Calculated properties

La-doped wurtzite Al0.67Sc0.33N with La on 16.7% of cation sites, (0001) film, equibiaxial strain 0%, one SQS realization, cell contents Al24Sc16La8N48 / r2SCAN meta-GGA (remark: not checked against measurements) / lattice constant a 3.423 Å / lattice constant c 5.174 Å
ZrO2:Ce (Pca2₁, Ce on 6.25% of cation sites), (111) film, equibiaxial strain -1%, one SQS realization, cell contents Zr30Ce2O64 / DFT-LDA (remark: not checked against measurements) / lattice constant a 5.202 Å / lattice constant b 5.030 Å / lattice constant c 5.049 Å
wurtzite GaN with Zn on 8.33% of the cation sites and Zr on 8.33% of the cation sites, stress-free, one quasi-random Ga40Zn4Zr4N48 cell / DFT-LDA (remark: not checked against measurements) / lattice constant a 3.197 Å / lattice constant c 5.156 Å
layered hexagonal (held flat) ZnO with Mg on 50% of the cation sites, with the dopants confined to every second basal plane, stress-free, Zn24Mg24O48 cell / DFT-LDA (remark: not checked against measurements) / lattice constant a 3.430 Å / lattice constant c 4.224 Å
α-ZrSi (Pnma), axes b < c < a / r2SCAN meta-GGA / lattice constant a 7.008 Å / lattice constant b 3.793 Å / lattice constant c 5.316 Å; vs observed: a = 6.993, b = 3.784, c = 5.3 Å (powder, Debye-Scherrer XRD, on the paper's own axes)
Cd-doped wurtzite ZnS with Cd on 25% of cation sites, zero external stress, random alloy modelled by one Zn36Cd12S48 SQS / HSE06 hybrid DFT (remark: not checked against measurements) / lattice constant a 3.916 Å / lattice constant c 6.398 Å
Heusler SnCuRh2 / RPBE / lattice constant a 6.2627 Å; vs observed: a = 6.146 Å (Heusler)
Sc,Mo-codoped polar orthorhombic ZrO2 (Pca2₁) with 6.25% Sc and 3.12% Mo on the cation sites, zero external stress, random alloy modelled by one Zr29Sc2MoO64 SQS / r2SCAN meta-GGA (remark: not checked against measurements) / lattice constant a 5.286 Å / lattice constant b 5.061 Å / lattice constant c 5.091 Å
zinc blende ZnO with Li on 8.33% of the cation sites and Ga on 8.33% of the cation sites, stress-free, one quasi-random Zn40Li4Ga4O48 cell / r2SCAN meta-GGA (remark: not checked against measurements) / lattice constant a 4.534 Å
La2Sn5 (Cmmm), axes a < c < b / r2SCAN meta-GGA / lattice constant a 4.641 Å / lattice constant b 36.495 Å / lattice constant c 4.717 Å; vs observed: a = 4.621, b = 35.8, c = 4.688 Å (293 K, diffraction, on the paper's own axes)
TiN (Fm-3m, no. 225), held under 8 GPa hydrostatic compression / r2SCAN meta-GGA / lattice constant a 4.196 Å; vs observed: TiN (cubic, Fm-3m) at ambient pressure: a = 4.246 Å (298 K)
polar orthorhombic (Pca21) HfO2 with Sc on 6.25% of the cation sites and compensating vacancies on 1.56% of the O sites, (111) film, equibiaxial strain +3%, one SQS realization, cell contents Hf30Sc2O63 / DFT-LDA (remark: not checked against measurements) / lattice constant a 5.235 Å / lattice constant b 5.036 Å / lattice constant c 5.060 Å
CuSrP (P6_3/mmc, no. 194) / r2SCAN meta-GGA / lattice constant a 4.103 Å / lattice constant c 8.513 Å; vs observed: a = 4.146, c = 8.376 Å (X-ray diffraction)
perovskite DyAlO3, stress-free, space group Pnma, pseudocubic axes a ≤ b ≤ c / DFT-LDA (remark: this method missed its lab check) / lattice constant a 3.649 Å / lattice constant b 3.675 Å / lattice constant c 3.675 Å / volume per formula unit 49.27 Å³
rocksalt-structured GaN with substitutional Sc at a cation fraction of 66.7%, zero external stress, random alloy modelled by one Sc32Ga16N48 SQS / DFT (PBEsol) / lattice constant a 4.397 Å
wurtzite Al0.67Sc0.33N with Lu on 16.7% of the cation sites, stress-free, one quasi-random Al24Sc16Lu8N48 cell / DFT (PBEsol) (remark: not checked against measurements) / lattice constant a 3.403 Å / lattice constant c 4.897 Å
polar o-phase of ZrO2 (Pca2₁), at the equilibrium lattice parameters / HSE06 hybrid DFT / lattice constant a 5.268 Å / lattice constant b 5.057 Å / lattice constant c 5.083 Å
Ga-doped layered hexagonal Al0.75Sc0.25N (8.33% of cation sites, layers held flat), epitaxially strained to the (0001) plane of the wurtzite phase at +1% biaxial strain, single Al32Sc12Ga4N48 SQS / DFT (PBEsol) (remark: not checked against measurements) / lattice constant a 3.261 Å / lattice constant c 4.448 Å
layered hexagonal (held flat) Al0.67Sc0.33N with Mg on 6.25% of the cation sites and compensating vacancies on 2.08% of the N sites, stress-free, one quasi-random Al29Sc16Mg3N47 cell / r2SCAN+rVV10 (remark: not checked against measurements) / lattice constant a 3.455 Å / lattice constant c 4.281 Å
polar orthorhombic (Pca21) HfO2 with Sm on 18.8% of the cation sites and compensating vacancies on 4.69% of the O sites, zero external stress, random alloy modelled by one Hf26Sm6O61 SQS / r2SCAN meta-GGA (remark: not checked against measurements; the polar phase is strongly distorted) / lattice constant a 5.256 Å / lattice constant b 5.135 Å / lattice constant c 5.156 Å
polar orthorhombic (Pca21) HfO2 with Sb on 18.8% of the cation sites and compensating vacancies on 4.69% of the O sites, stress-free, one quasi-random Hf26Sb6O61 cell / r2SCAN+rVV10 (remark: not checked against measurements) / lattice constant a 5.312 Å / lattice constant b 5.064 Å / lattice constant c 5.104 Å
Ca/Hf co-substituted wurtzite GaN with cation-site fractions of 12.5% Ca and 12.5% Hf, zero external stress, random alloy modelled by one Ga36Ca6Hf6N48 SQS / DFT-LDA (remark: not checked against measurements) / lattice constant a 3.281 Å / lattice constant c 5.203 Å
Ga,Nb-codoped polar orthorhombic Hf0.5Zr0.5O2 (Pca2₁) with 12.5% Ga and 12.5% Nb on the cation sites, zero external stress, random alloy modelled by one Hf12Zr12Ga4Nb4O64 SQS / r2SCAN meta-GGA (remark: not checked against measurements) / lattice constant a 5.343 Å / lattice constant b 4.995 Å / lattice constant c 5.049 Å
Lu-doped layered hexagonal GaN (16.7% of cation sites, layers held flat), epitaxially strained to the (0001) plane of the wurtzite phase at +1% biaxial strain, single Ga40Lu8N48 SQS / DFT-LDA (remark: not checked against measurements) / lattice constant a 3.270 Å / lattice constant c 4.881 Å